Simulation summary

Task: estimate the PET-MAD-S 1.6 (machine-learned potential) result for Ge$_{3}$Si$_{3}$N$_{8}$ (No. 44) ((001) in-plane biaxial strain of +3%).
Answer: strain energy 23.35 meV atom⁻¹ and average of the two in-plane principal stresses (tension taken as positive) 13.19 GPa

Q: What does MACE-MPA-0+D3(BJ) (machine-learned potential) give for Sc$_{2}$Se$_{3}$ (No. 166)?
A: The formation energy per atom is -1.70 eV atom⁻¹.

Task: estimate the PW91 result for Cd$_{2}$SrSi$_{2}$ (No. 164).
Answer: density of states N(E) averaged over approximately E$_{F}$ ± 0.2 eV 0.700 states/eV per atom

Task: estimate the DFT-PBEsol result for a 2D form of MoReS$_{4}$.
Answer: density of states N(E) averaged over approximately E$_{F}$ ± 0.2 eV 0.496 states/eV per atom

Task: estimate the DFT-PBE result for CrTiHfN3 (P3m1) (-2% biaxial strain in the (0001) plane).
Answer: total magnetic moment per atom 0.36 μ_B/atom

Q: What does DFT-PBE give for W$_{2}$NbCN$_{2}$ (No. 187) ((0001) in-plane biaxial strain of -0.8%)?
A: The density of states N(E) averaged over approximately E$_{F}$ ± 0.2 eV is 0.292 states/eV per atom.

Q: What does DFT-PBEsol give for cubic ZrPbO$_{3}$ (No. 221)?
A: The lattice constant a is 4.134 Å, the density ρ is 8.144 g/cm3 and the ⟨d$_{NN}$⟩ is 2.238 Å.
When it is measured, a = 4.161 Å (cubic perovskite, 520 K) and the density is 7.9826 g/cm³ (cubic perovskite, 520 K, X-ray density from lattice constant).

Q: What does PET-OMat-S (machine-learned potential) give for AlGa$_{3}$In$_{2}$P$_{6}$ (No. 8)?
A: The formation energy per atom is -0.37 eV atom⁻¹.

Q: What does PET-MAD-S 1.6 (machine-learned potential) give for SrBaF$_{4}$ (No. 129)?
A: The VRH shear modulus G is 31.14 GPa, the E$_{Hill}$ is 80.80 GPa, the C$_{11}$ is 104.6 GPa, the C$_{12}$ is 45.36 GPa, the C$_{13}$ is 46.41 GPa and the C$_{33}$ is 113.2 GPa.

Q: What does Stillinger-Weber (force field) give for Zn$_{2}$SSe (No. 156)?
A: The min. optical phonon freq. at Γ (imag. as negative) is 56.14 cm-1.

Q: What does GFN1-xTB (tight binding) give for AlIn$_{2}$P$_{2}$As (No. 156) (at 2 GPa)?
A: The volume per atom is 23.8 Å³/atom.

Task: estimate the DFT-r2SCAN result for GaAlN$_{2}$ (No. 156).
Answer: m$_{e}$* 0.24 mₑ

Q: What does SCAN give for Nb$_{2}$ZrN$_{3}$ (No. 164) (remark: doubtful: it includes the strain energy of another functional's geometry)?
A: The formation energy per atom is -1.42 eV atom⁻¹.

Q: What does revPBE give for SiGe (No. 44)?
A: The formation energy per atom is 0.03 eV atom⁻¹.

Task: estimate the revPBE result for NbYO$_{4}$ (No. 115) (at 12 GPa).
Answer: calculated smallest direct gap 2.016 eV
Measurements on NbYO4 (monoclinic fergusonite, C2/c) at ambient pressure find a band gap of 4.55 eV (powder, UV-vis diffuse reflectance).

Q: What does PBE+U give for Ba3MnGe5O14 (P321)?
A: The total magnetic moment per atom is 0.22 μ_B/atom.

Task: estimate the MACE-MPA-0 (machine-learned potential) result for Al$_{4}$CaSrSi$_{4}$ (No. 10) ((001) in-plane biaxial strain of -3%).
Answer: strain energy 14.83 meV atom⁻¹ and average of the two in-plane principal stresses (tension taken as positive) -3.804 GPa

Q: What does PET-MAD-S 1.6 (machine-learned potential) give for GaIn$_{3}$NSb$_{3}$ (No. 25) (remark: without LO-TO splitting)?
A: The top zone-centre optical mode is 346 cm-1.

Q: What does r2SCAN+rVV10 give for InB$_{2}$As$_{3}$ (No. 164)?
A: The density of states N(E) averaged over approximately E$_{F}$ ± 0.4 eV is 0.345 states/eV per atom.

Q: What does DFT-PBE give for MoWTaP$_{3}$ (No. 8)?
A: The formation energy per atom is -0.66 eV atom⁻¹.

Q: What does DFT-PBEsol give for PtNi6Al (P4/mmm)?
A: The density ρ is 10.58 g/cm3, the ⟨d$_{NN}$⟩ is 2.494 Å, the lattice constant a is 3.561 Å, the lattice constant c is 7.108 Å and the Pt-site bond length averaged over the 12 nearest neighbours is 2.537 Å.

Q: What does PBE+U give for Mo$_{4}$GdRb$_{5}$O$_{16}$ (No. 10)?
A: The volume per atom is 18.9 Å³/atom.

Task: estimate the DFT-r2SCAN result for Sn$_{8}$AuPd (No. 21).
Answer: volume per atom 24.8 Å³/atom

Task: estimate the PET-OMat-S (machine-learned potential) result for Pt$_{2}$CoSi$_{6}$ (No. 164).
Answer: VRH shear modulus G 33.11 GPa, E$_{Hill}$ 92.53 GPa, C$_{11}$ 203.4 GPa, C$_{12}$ 113.1 GPa, C$_{13}$ 126.4 GPa and C$_{33}$ 216.4 GPa

Q: What does DFT-PBEsol give for Ga$_{3}$In$_{3}$N$_{4}$As$_{2}$ (No. 156)?
A: The lattice constant a is 3.562 Å, the lattice constant c is 18.42 Å, the density ρ is 6.234 g/cm3, the ⟨d$_{NN}$⟩ is 2.154 Å, the minimum first-shell distance around In is 2.126 Å and the maximum first-shell bond length around indium is 2.195 Å.

Task: estimate the DFT-PBE result for Ca$_{2}$NF (No. 164).
Answer: C$_{11}$ 137.4 GPa, C$_{12}$ 45.51 GPa, C$_{13}$ 7.65 GPa, C$_{33}$ 151.4 GPa and C$_{44}$ -0.30 GPa

Task: estimate the BLYP result for W$_{3}$CP$_{2}$ (No. 155).
Answer: formation energy per atom -0.05 eV atom⁻¹

Q: What does DFT-PBEsol give for Pb6S5Se (P-3m1)?
A: The volume per atom is 26.1 Å³/atom.

Task: estimate the DFT-PBEsol result for Zr$_{2}$BiNaO$_{6}$ (No. 146).
Answer: volume per atom 13.5 Å³/atom

Task: estimate the HSE06@PBE result for CdCl$_{2}$ (No. 136).
Answer: calculated smallest direct gap 3.821 eV
In experiments on CdCl2 (R-3m), the band gap is 6.4 eV (single crystal, near-normal-incidence reflectance).

Task: estimate the PET-OMat-S (machine-learned potential) result for Cd$_{3}$MgTe$_{4}$ (No. 8) ((010) in-plane biaxial strain of -1.2%).
Answer: strain energy 1.696 meV atom⁻¹ and average of the two in-plane principal stresses (tension taken as positive) -0.636 GPa

Task: estimate the rVV10 result for FeVP$_{2}$S$_{6}$ (No. 5) (at 1 GPa).
Answer: volume per atom 19.0 Å³/atom